Calculated properties

HSE06 run on Ga1 O6 Sb1 Sr2 (space group C2/m) finished: calculated band gap Eg = 3.31 eV [observed: Ga1 O6 Sb1 Sr2 (I4/m): band gap = 3.52 eV (powder, 295 K, diffuse reflectance)]
r²SCAN run on La1 O1 Sn1 (102) surface (space group P4/nmm) (remark: on (102), N next to La, H to O) finished: dissociative chemisorption energy of NH₃ with fragments on neighbouring sites at the r²SCAN level = -0.62 eV
r²SCAN run on Ag2 Al1 Ca6 (121) surface (space group Immm) finished: E_surf = 0.65 J m-2
r2SCAN+rVV10, averaged at 300 K run on Zn2TeO5 (space group C2/c) finished: average effective mass of holes = 3.33 m0
r2SCAN+rVV10 run on Au1 Sb1 Te1 (space group C2/m) finished: modulus of rigidity = 10 GPa, Young's modulus of elasticity = 27 GPa
HSE06 run on Mn2 O6 Sr3 (space group I4/mmm) finished: calculated minimum vertical gap between the valence and conduction bands = 2.56 eV
r2SCAN+rVV10, against HSE06's band edges run on Bi3 Sb1 Te6 (space group R3̄m), Cᵢ finished: defect donor level below the conduction band edge = 0.46 eV
r²SCAN run on fresnoite (Ba₂TiSi₂O₈), (100) facet finished: ionization potential = 5.90 eV
r²SCAN run on Ga1 Si24 Ta11 (space group C2) finished: volume = 14.4 Å³ per atom
r²SCAN run on c-boron nitride (331) surface (remark: may be polar) finished: E_surf = 4.00 J m-2
r²SCAN run on K1 S3 Sc1 Zn1 (space group Cmcm) finished: magnetization M = 0.00 μB per atom
r²SCAN run on Ga2 In1 N3 (space group Cmc2₁) finished: B0 = 176 GPa
r²SCAN run on SrCo2As2 (space group I4/mmm) finished: calculated density = 6.47 g/cm³, energy above the convex hull of competing phases = -9 meV per atom, cohesive energy Ec = 4.01 eV per atom, DOS at EF = 0.51 per eV per atom
r²SCAN run on Ta3SnC (space group Cmcm), (011) surface finished: E_surf = 1.97 J m-2
HSE06 run on O6 Te1 Tl6 (space group R3̄) finished: calculated band gap Eg = 2.53 eV
r²SCAN run on cesium dicyanamide (CsC₂N₃) (space group Pbcm), (010) facet finished: E_surf = 0.11 J m-2
HSEsol run on CsRb7Na16Sb8Se32 (space group I-42m) finished: magnetization M = 0.00 μB per atom
r²SCAN run on As1 Mn1 Zn1 (space group P2₁/m) finished: modulus of rigidity = 39 GPa, Young's modulus of elasticity = 99 GPa
PET-MAD, by classical dynamics at 300 K run on rock-salt ScBi (space group Fm-3m), temperature: 1200 finished: αL(300 K) from MD with a universal MLIP = 13.2 ppm/K
r²SCAN run on Li1 Ni1 O4 Sb1 (110) surface (space group Imma) (remark: may be polar) finished: E_surf = 1.25 J m-2
r²SCAN run on F1 O7 Sb3 (100) surface (space group Cmmm) finished: E_surf = 0.73 J m-2
r2SCAN+rVV10 run on Ba3 O4 Zn1 (space group C2/c), no spin finished: calculated density = 6.01 g/cm³, cohesive energy Ec = 4.94 eV per atom
r²SCAN run on PmNiSi3 (space group I4mm) finished: volume = 16.2 Å³ per atom
HSE06 run on AgIn3As2Te2 (space group P-4m2) finished: calculated band gap Eg = 0.36 eV